crystal; space group; system; theory; remark; result; observed
GeSi3O8; Immm; +1.5% shear strain between [010] and [001]; rigid-ion Morse (force field); -; "energy relative to the unstrained cell 0.925 meV/atom; shear stress 2.297 GPa"; -
SrCaCu2Sb2; P-3m1; +1% uniaxial strain along [0001]; PBE; -; "energy relative to the unstrained cell 0.413 meV/atom; uniaxial stress, positive in tension 0.522 GPa"; -
Sn2Cd3MgO6; P3m1, no. 156; -; HSEsol; -; calculated band gap 0.00 eV; -
Al2BN3; -; sheet; PBE+D3; without LO-TO splitting; highest zone-center phonon 1130 cm-1; -
CrTiNbN3; P3m1; -1% biaxial strain in the (0001) plane; PET-OMat-S (machine-learned potential); -; volume 9.7 Å³/atom; -
MnTaZr; Imma, no. 74; (010) biaxial strain, ε∥ = -3%, ε⊥ = 0; PBE; -; "density of states within about 0.2 eV of the Fermi level 0.781 states/eV per atom; energy relative to the unstrained cell 41.04 meV/atom; mean in-plane stress, positive in tension -13.25 GPa"; -
In4AuNi7; P-6m2, no. 187; external pressure of 16 GPa; PBEsol; -; change in volume -8.174 %; -
TlCuLi2As2; R3m, no. 160; external pressure of 10 GPa; PBEsol; -; volume 16.4 Å³/atom; -
ZrO2; C2/m; -; LDA; -; volume 14.4 Å³/atom; ZrO2 (P21/c): volume = 11.72 Å³/atom (diffraction)
CrMo2TiB4; Amm2, no. 38; -; PBE; -; volume 9.9 Å³/atom; -
GeTa3C3Sn; R3m, no. 160; -; PBEsol; -; formation energy 0.41 eV/atom; -
LaBiAl2O6; R32; +2% biaxial strain in the (0001) plane; PBEsol; -; volume 11.2 Å³/atom; -
ordered Sn0.4Si0.6; Imm2, no. 44; biaxially strained by +0.5% in the (100) plane; GFN1-xTB (tight binding); -; "energy relative to the unstrained cell 0.595 meV/atom; mean in-plane stress, positive in tension 0.634 GPa"; -
Co2Pd; P-3m1, no. 164; -; PBEsol; -; magnetic moment 1.23 μB/atom; -
Pb2SrBaO6; Pmma, no. 51; ordering with Pmma symmetry, 67% of pairs unlike; PBEsol; -; electron effective mass 0.47 m_e; -
MoFeCo2P2; P-62m; +3% uniaxial strain along [0001]; PBE; -; "density of states within about 0.4 eV of the Fermi level 0.750 states/eV per atom; spin polarisation near the Fermi level -16.50 %; largest spin moment on one atom 1.848 μB; energy relative to the unstrained cell 8.367 meV/atom; uniaxial stress, positive in tension 7.658 GPa"; -
Al8P3As2Sb3; P3m1, no. 156; -; PET-MAD-S 1.6 (machine-learned potential); -; volume 24.3 Å³/atom; -
KI; Pm-3m; +2.4% biaxial strain in the (110) plane; HSE06@PBE; -; calculated band gap 4.20 eV; unstrained KI (rocksalt, Fm-3m): band gap = 6.3 eV (80 K, direct, Γ15(3/2)-Γ1 interband threshold, optical absorption)
Co2Mo; Fd-3m, no. 227; biaxially strained by -1.2% in the (001) plane; PBEsol; -; "density 10.27 g/cm³; mean distance to the nearest neighbour 2.419 Å; shortest distance from Co to its first shell of neighbours 2.286 Å; longest distance from Co to its first shell of neighbours 2.312 Å; strain normal to the (001) plane 1.072 %"; -
TiZrHf2O8; P-42m, no. 111; biaxially strained by -2.4% in the (001) plane; r2SCAN; doubtful; "hole mass (harmonic mean over directions) 2.684 m_e; energy relative to the unstrained cell 19.76 meV/atom"; -
ordered Mg0.5Hg0.5Cl2; -; 2D form; SCAN; doubtful: it includes the strain energy of another functional's geometry; formation energy -1.39 eV/atom; -
Pr3BePS4; P-43m, no. 215; in the BePr3PSe4 lattice; PBEsol; -; calculated band gap 0.00 eV; -
Fe2Rh3In; P-3m1; +1% biaxial strain in the (11-20) plane, other dimensions held; PBEsol; doubtful; energy relative to the unstrained cell 3.605 meV/atom; -
high quartz (silicon dioxide); -; -; PBE; without LO-TO splitting; highest zone-center phonon 1163 cm-1; SiO2 (P42/mnm): highest zone-centre phonon = 966.2 cm⁻¹ (Raman)